crystal	symmetry	system	method	result	lab value
NbW2MoS8	Imm2	neutral S vacancy (site 3 of 4), 24-atom cell	r²SCAN+D3(BJ)	mean radial displacement of the defect's first coordination shell (positive outward) -0.033 Å; largest atomic shift in the host crystal 0.039 Å	-
orthorhombic Sc4Cu3AgO8	Imm2	-	SevenNet-0 (machine-learned potential)	highest zone-center phonon frequency of the computed cell 679.5 1/cm; ΔE_mix vs. P63/mmc ScCuO2 and P63/mmc ScAgO2 7.601 meV/atom	-
MgTiCuIn	-	(110)-oriented film, thickness: approx. 11 Å	DFT-r2SCAN	E_vac − E_F 4.08 eV	-
3R beta-CuCNS	R3m	Se substituting for N, 1 in 13	DFT-PBEsol	substitution energy E_sub 3.23 eV	-
monoclinic GaAl2N3	C2/m	(100) surface, t_film = 18.5 Å	r²SCAN+D3(BJ)	calculated bandgap energy 2.49 eV	GaAl2N3 (alloy, P63mc): band gap = 4.87 eV (film, optical transmittance and reflectance)
TiPdGe	P63mc	(11-20) surface, 6.3 Å film	DFT-r2SCAN	E_vac − E_F 4.77 eV	-
triclinic HfZr2S3Te3	P1	P_S center (next to 2 Hf and 1 Zr), substituted fraction x = 1/12	rVV10	N(E) within ~0.4 eV of E_F 0.219 states/eV per atom	-
Hf2Ge	I4/mcm	Be substituting for Ge, 1 in 8	DFT-PBEsol	N(E) within ~0.4 eV of E_F 0.607 states/eV per atom	-